trigonal GeSn11 (P31m) | SCAN | density of states within about 0.4 eV of the Fermi level: 0.089 states/eV per atom
Pb4Cd2O4BrCl3 (P1), -0.75% biaxial strain in the (010) plane | LDA | hole mass (harmonic mean over directions): 1.136 m_e
Ga2S2Te (I41md), +1% uniaxial strain along [100] | LAK | hole mass (harmonic mean over directions): 1.731 m_e
wurtzite ZnTe (P63mc), -2.4% biaxial strain in the (10-10) plane, other dimensions held | DD-r2SCANH | calculated band gap: 2.50 eV; vs experiment: ZnTe (P63mc): band gap 2.3 eV (nanostructure, micro-photoluminescence of single nanowires at room temperature)
orthorhombic Hg3TeSe2 (Cmc21) | PBEsol | calculated band gap: 0.00 eV
orthorhombic Au3AgIn3Sb2 (C2221) | PBEsol | calculated band gap: 0.00 eV
trigonal Mg2SiS4 (P-3m1), -2% uniaxial strain along [11-20] | PBE0 | calculated band gap: 4.09 eV
monoclinic HfGe2Si3N8 (Pm) | r²SCAN | mean distance from the Hf site to its 4 nearest neighbours: 1.996 Å
cubic Hf2Co6C (Fm-3m) | vdW-DF-cx | magnetic moment: 0.14 μB per atom
Nb2TiSe6 (C2/m) | rVV10 | calculated band gap: 0.00 eV
rhombohedral Sr3Ga2O6 (R-3c) | SevenNet-0+D3(BJ) (machine-learned potential) | formation energy: -2.44 eV per atom
tetragonal Ca5Pt2Sn (I4/mcm) | SevenNet-l3i5 (machine-learned potential) | formation energy: -0.84 eV per atom
rhombohedral ZnHfO3 (R-3), at 6 GPa | mBJ | electron effective mass: 2.20 electron masses
tetragonal Rh2CoGe (I4/mmm) | LDA | density of states within about 0.2 eV of the Fermi level: 1.037 states/eV per atom | mean Fermi velocity: 2.594 10⁵ m/s | spin polarisation near the Fermi level: -24.85 % | shear modulus (Hill average): 91.95 GPa | Young's modulus (Hill average): 245.9 GPa | elastic constant C11: 327.8 GPa
monoclinic Si2GeC3 (Cm), Cm order with 33% unlike pairs | PBEsol | volume: 10.9 Å³ per atom
rhombohedral KMg4As3 (R-3m) | MS2 | calculated band gap: 1.30 eV